Crystal & Symmetry & Method & Result & measured \\
\hline
CrFeAl2 & Fm-3m & r²SCAN & highest magnetic moment on any atom 3.03 μ_B; saturation magnetic polarisation Js 0.74 T; abs(P(EF)) 37 %; ferromagnetic stabilization energy relative to the lowest competing magnetic order 52 meV per magnetic atom & - \\
Ca2AuBi & Fm-3m & r²SCAN & atomic volume 27.2 Å^3/atom & - \\
iron oxide (FeO) & Pnma & r2SCAN+rVV10 & highest magnetic moment on any atom 3.35 μ_B; saturation magnetic polarisation Js 0.00 T; abs(P(EF)) 0.0 %; ferromagnetic stabilization energy relative to the lowest competing magnetic order -46 meV per magnetic atom & FeO (Fm-3m): ordered moment 4.03 μB (for Fe, for the composition Fe₀.₉₉O, at 8 K, by neutron diffraction, on a powder) \\
ZrRh4Al8 intermetallic & I4/mmm & PBE & net magnetization 0.00 Bohr magnetons per atom & - \\